DFT results

PBEsol predicts that AlIn3P2As2 [Pm] has an enthalpy of formation of -0.27 eV/atom. GFN1-xTB (tight binding) gives diamond-cubic germanium [Fd-3m] a polycrystalline shear wave velocity of 2.628 km/s and a Debye temperature from elastic constants of 300.8 K. In the lab, it shows a transverse speed of sound of 3.18 km/s (298 K, quasi-isotropic) and a Debye temperature of 370 K (diamond structure, approximate value). PBE predicts that KTlBr2 [P-3m1] has an enthalpy of formation of -1.37 eV/atom. PBEsol predicts that GeSiAs2O [Cc] (remark: doubtful) has a static dielectric constant κ of 14.6. EAM (force field) predicts that Co2Ni [P4/nmm] (remark: without LO-TO splitting) has a highest optical phonon frequency at Γ of 317 1/cm. PBEsol predicts that MnZnO3 [R32] (-3% biaxial strain in the (0001) plane) has a lattice parameter along the a axis of 4.849 angstrom, a unit cell dimension c of 13.64 angstrom, a mass per unit volume of 6.035 g/cm³, a mean distance to the closest neighbouring atom of 1.894 angstrom, a shortest Zn–neighbor distance in the first coordination shell of 1.949 angstrom and a longest Zn bond length in the first coordination shell of 2.167 angstrom. PBE+D3(BJ) gives VTaSe4 [P-6m2] (+1.6% (0001) biaxial strain) a total magnetic moment per atom of 0.15 μB/atom. PBE gives Ba2SbVO6 [P4/mmm] (in the ferromagnetic phase) a total magnetic moment per atom of 0.14 μB/atom. PBEsol predicts that InAlPAs [Pmm2] has an electron effective mass m* of 0.10 m_e. PBEsol gives Pb3S2Se [I4/mmm] (remark: without LO-TO splitting) a highest optical phonon frequency at Γ of 185 1/cm. PBE predicts that TiVW [Imma] (using the ZrVW cell parameters) has a density of states N(E) averaged over approximately EF ± 0.2 eV of 1.580 states/eV per atom. LDA gives perovskite-type CdVO3 (remark: doubtful) an enthalpy of formation of -2.08 eV/atom. MACE-MPA-0 (machine-learned potential) predicts that Tl2OsCl3Br3 [Fmm2] (remark: without LO-TO splitting) has a highest optical phonon frequency at Γ of 302 1/cm. LDA predicts that YSc2Ga2N5 [R3m] (using the YSc2In2N5 cell parameters) has an electron effective mass m* of 0.47 m_e. GFN1-xTB (tight binding) predicts that WMo2ReSe8 [Pmm2] (remark: doubtful: it relaxed to a cell whose proportions differ from the given one's by over 8%) has a lowest zone-center optical phonon frequency (negative if imaginary) of 17.33 1/cm. PBEsol predicts that TaNbC2 [P4/mmm] has an enthalpy of formation of -0.71 eV/atom. PBE predicts that NiMg [Pm-3m] has a density of states N(E) averaged over approximately EF ± 0.2 eV of 0.623 states/eV per atom. PET-OMat-S (machine-learned potential) gives Na2ScBiSb [P4/nmm] a lowest zone-center optical phonon frequency (negative if imaginary) of -116.8 1/cm. PBE gives HfSiO4 [Cmmm] a calculated lowest direct bandgap of 1.813 eV. PBEsol gives WNi [P4/mmm] (-1.2% (001) biaxial strain) (remark: without LO-TO splitting) a highest optical phonon frequency at Γ of 236 1/cm. PBEsol gives GaAl2Sb3 [P3m1] a Debye temperature from elastic constants of 271.6 K. PBE gives SnGeO4 [Immm] a mass per unit volume of 6.321 g/cm³, a mean distance to the closest neighbouring atom of 1.950 angstrom, a lattice parameter along the a axis of 6.607 angstrom, a b lattice parameter of 6.616 angstrom and a unit cell dimension c of 12.28 angstrom. MACE-MPA-0 (machine-learned potential) predicts that Mg3As2 [Pn-3m] has a cell volume per atom of 24.4 Å³/atom. In the lab, it shows a volume of 22.70 Å³/atom (diffraction). r²SCAN+rVV10 gives Cs2NaCoF6 [R-3m] (+0.5% (0001) biaxial strain) a total magnetic moment per atom of 0.40 μB/atom. PBE+D3(BJ) gives lanthanum tritelluride [Cmcm] (ε_[010] = -1%, uniaxial) a density of states N(E) averaged over approximately EF ± 0.2 eV of 0.258 states/eV per atom, a ΔE vs. the undeformed cell of 0.586 meV per atom and a uniaxial stress σ (positive in tension) of -0.565 GPa. PBE+U gives EuZnGe [P63/mmc] a lattice parameter along the a axis of 4.326 angstrom and a unit cell dimension c of 18.10 angstrom. CHGNet 0.3.0 (machine-learned potential) predicts that potassium telluride [Fm-3m] (under 1 GPa pressure) has a cell volume per atom of 43.9 Å³/atom. In experiments on K2Te (Fm-3m) at ambient pressure, the volume is 45.15 Å³/atom (diffraction). PET-MAD-S 1.6 (machine-learned potential) gives Zn3InGaO6 [R3m] (ε_[0001] = -1.5%, uniaxial) a cell volume per atom of 11.7 Å³/atom. mBJ predicts that ZrTi3O8 [Cm] has a calculated band gap Eg of 3.22 eV. PBE+U predicts that CoAl2CrO6 [R3] has a lattice parameter along the a axis of 4.882 angstrom and a unit cell dimension c of 13.27 angstrom. RPBE gives SnSiGe2 [P-4m2] a cell volume per atom of 26.4 Å³/atom. LDA gives Fe2CO [R-3m] (no spin) a cell volume per atom of 8.1 Å³/atom.